{"compound": "intermetallic CoNiAl3", "space_group": "No. 160", "system": "-3% isotropic strain within the (0001) plane", "method": "EAM (force field)", "mean atomic volume [Å³/atom]": 12.6}
{"compound": "Ge1 O6 Si2", "space_group": "No. 5", "system": "under uniaxial strain of +0.5% in the [010] direction", "method": "GGA-PBE", "mean atomic volume [Å³/atom]": 13.6}
{"compound": "LiInO2 (lithium indium oxide)", "space_group": "No. 187", "system": "pressure: 4 GPa, input structure: P3m1", "method": "GGA-PBE", "mean atomic volume [Å³/atom]": 12.3}
{"compound": "Hg6 S2 Se1 Te3", "space_group": "No. 157", "method": "GGA-PBE", "mean atomic volume [Å³/atom]": 32.5}
{"compound": "6H-SiC", "space_group": "P63mc", "system": "+3% biaxial strain in the (0001) plane", "measured": "unstrained SiC (6-layer polytype, P63mc): volume 10.36 Å³/atom (diffraction)", "method": "MEAM (force field)", "mean atomic volume [Å³/atom]": 10.9}
{"compound": "YCo5", "space_group": "P6/mmm", "system": "+1.5% biaxial strain in the (0001) plane", "measured": "unstrained YCo5 (P6/mmm): volume 14.02 Å³/atom (diffraction)", "method": "GGA-PBEsol", "mean atomic volume [Å³/atom]": 13.4}
{"compound": "intermetallic AuSn4", "space_group": "No. 68", "system": "under uniaxial strain of -1.2% in the [001] direction", "measured": "unstrained AuSn4 (Aea2): volume 24.84 Å³/atom (diffraction)", "method": "DFT-LDA", "mean atomic volume [Å³/atom]": 24.1}
{"compound": "FeCo2Pt", "space_group": "C2/m", "method": "GGA-PBEsol", "mean atomic volume [Å³/atom]": 12.2}